Calculated properties

formula & space group & case & measured & functional & remark & result \\
\hline
rock-salt CaSe & Fm-3m & (001) surface, 17.9 Å film & - & LDA (VWN) & doubtful: it includes the strain energy of another functional's geometry & surface energy 0.53 J/m² \\
M'-YTaO4 & P2/c & neutral Y vacancy, 24-atom cell & YTaO4 (P2/c): optical gap 5.1 eV (at an unstated temperature, from absorption and luminescence, on a powder) & PBE & - & calculated widest gap near the Fermi level 3.289 eV; calculated gap between filled and empty levels 0.135 eV \\
MgCd2ZnS4 & Cm & - & - & PET-OMAD-S+D3(BJ) (machine-learned potential) & without LO-TO splitting & highest zone-center phonon frequency 363 cm⁻¹ \\
C$_{5}$MoSi$_{4}$ & P3m1, no. 156 & point defect Va$_{C}$ (q = 0) (site 4 of 5), 40-atom host supercell & - & GFN1-xTB (tight binding) & doubtful: the average over energy may be far from the value at the Fermi level itself, and can even change the other way & density of states within about 0.4 eV of the Fermi level 0.266 states/eV per atom \\
HfTi$_{3}$ & P4/mmm, no. 123 & point defect Ta$_{Hf}$, 1 out of 8 & - & LDA & doubtful: it includes the strain energy of another functional's geometry & substitution energy 0.09 eV \\
La$_{7}$Sc & P$\bar{6}$m2, no. 187 & - & - & PBEsol & - & bulk modulus 30 GPa \\
CoCu & P-6m2 & - & - & SevenNet-0 (machine-learned potential) & without LO-TO splitting & highest zone-center phonon frequency 248 cm⁻¹ \\
tetragonal O$_{3}$W(100) slab & P4/ncc, no. 130 & 13.1 Å slab & O3W (P21/c): electron affinity 6.4 eV & HSE06 & - & electron affinity 7.41 eV \\